Calculated properties

Cu3Au-type Pt3Cd; r2SCAN; V/N: 16.0 Å³ per atom
W(AsO3)(AsO4) (space group P3); r2SCAN+U; V/N: 14.8 Å³ per atom
Li2MgAl20 (space group I4/mmm); r2SCAN; V/N: 16.3 Å³ per atom
CoCrCl6 (space group R3); r2SCAN+U+rVV10; V/N: 21.2 Å³ per atom
Ti4AgGa7Al4 (space group Pmmm); r2SCAN; V/N: 15.6 Å³ per atom
Sr3CdO4 (space group I-43m); r2SCAN; V/N: 16.0 Å³ per atom
Ca2SnTe3 (space group P-3m1); r2SCAN; V/N: 32.8 Å³ per atom
Ir6Pt2B8Br3 (space group P-1); r2SCAN; V/N: 18.9 Å³ per atom
Rb32AcTi7O31F (space group P1); r2SCANh; V/N: 21.8 Å³ per atom
Tl3InTiGeO10 (space group P21/m); HSEsol; V/N: 11.9 Å³ per atom
Y2Zn2S5 (space group P-4m2); r2SCAN; V/N: 21.1 Å³ per atom
Na2CaOs4P4 (space group I4/mmm); r2SCAN; V/N: 17.3 Å³ per atom
Li3Sr3Nd3Mg17Zn3 (space group R3m); r2SCAN; V/N: 25.0 Å³ per atom
GaAlO3 (space group Pna21); HSE06; V/N: 9.5 Å³ per atom
Bi2O5 (space group C2/c), no spin; r2SCAN+U; V/N: 13.5 Å³ per atom
BiP9 (space group P21/c); HSE06; V/N: 26.5 Å³ per atom
KAlAs4 (space group Pnma); HSE06; V/N: 26.0 Å³ per atom
Zr5As3O (space group P63/mcm); r2SCAN; V/N: 17.1 Å³ per atom
Ba2GaNbO6 (space group P-3m1); r2SCAN; V/N: 13.6 Å³ per atom
Cr2MnGeC6Te2 (space group P3m1); r2SCAN; V/N: 16.9 Å³ per atom
FeGa (space group C2/m); r2SCAN; V/N: 13.0 Å³ per atom [lab value: FeGa (R-3m): volume 13.33 Å³/atom (diffraction)]
V3C2 (space group Cmcm); PBEsol; V/N: 9.5 Å³ per atom
LaTaC2 (space group R-3m); r2SCAN+rVV10; V/N: 14.5 Å³ per atom
CsHf6GaSi9Te2 (space group P-4m2); r2SCAN+rVV10; V/N: 19.2 Å³ per atom
LiCuO2 (space group P21/m); r2SCAN+U+rVV10; V/N: 9.4 Å³ per atom
Mg13Hg4Al12 (space group I-43m); r2SCAN; V/N: 19.9 Å³ per atom
Hf2TaC2Te (space group P63/mmc); r2SCAN; V/N: 15.2 Å³ per atom
In2GeI8 (space group C2/m); r2SCAN+rVV10; V/N: 41.5 Å³ per atom
CdGe5Te6 (space group P3m1); r2SCAN+D4; V/N: 28.1 Å³ per atom
Dy5Ga3O12 (space group Ia-3d); r2SCAN; V/N: 12.9 Å³ per atom
TiNi4As2 (space group P42/mnm); r2SCAN; V/N: 12.7 Å³ per atom
YPd5Ag4 (space group Cmmm); r2SCAN; V/N: 16.8 Å³ per atom